First-principles data

Compound	Symmetry	Case	Method	Remark	Net moment [μB per atom]	experiment
monoclinic ZnMoF₆	C2/m, #12	-	r2SCAN	-	0.25	-
ScCrAs2	R-3m	(11-20) surface, 3.8 Å film	r2SCAN	-	0.75	-
hexagonal Fe₃Pt (101̄0) surface	P6₃/mmc, #194	11.2 Å thick film	HSE06	doubtful: the cells may be in different spin or electronic states, so their differences needn't come from the stated change	2.48	-
L12 Mn₃Sb (111) surface	-	4.3 Å thick film	rev-vdW-DF2	-	2.39	-
inverse Heusler Mn₂CoGe	-	-	r2SCAN	-	1.78	saturation moment per atom = 0.7475 μB (polycrystal, 5 K, SQUID)
rhombohedral PdNiCu₂ (112̄0) surface	R3̄m, #166	5.2 Å thick film	AM05	-	0.12	-
Mg2Eu	-	(10-10) film, about 11 Å thick	PBEsol	-	2.47	-
tetragonal TiAu₂	I4/mmm, #139	-	r2SCAN+D3(BJ)-ATM	-	0.18	-
monoclinic copper trifluoride	C2/m, #12	2D sheet, 2 ML	r2SCAN+D4	-	0.50	-
FeRh2In	Fm-3m	(110) surface, 8.7 Å film	PBEsol	-	1.05	-
tetragonal ScNbCo₂ (110) surface	P4/mmm, #123	6.4 Å thick film	PBEsol+SOC	-	0.08	-
monoclinic Mn₂TiSe₄	Cm, #8	-	HISS	-	1.43	-